PET-OMat-S (machine-learned potential) run on HfO2 in Pca21, +2.4% uniaxial strain along [100] finished: volume per atom = 11.4 Å^3/atom; vs lab value: unstrained HfO2 (P21/c): volume 11.53 Å³/atom (diffraction)
DFT-PBE run on monoclinic Ru₂PtNiGe₄ in Pm, #6, -0.8% biaxial strain in the (001) plane finished: strain-induced change in total energy = 1.613 meV per atom, direction-averaged in-plane stress σip (positive for tension) = -2.036 GPa
DFT-PBEsol run on monoclinic CaMgZn₄As₄ in P2/m, #10, +0.75% shear strain between [100] and [010] (remark: doubtful: the gap is so narrow that the bands may be crossed or inverted) finished: computed lowest direct bandgap = 0.158 eV
PET-OMat-S (machine-learned potential) run on tetragonal YAlAs₂ in P4/mmm, #123 finished: volume per atom = 22.6 Å^3/atom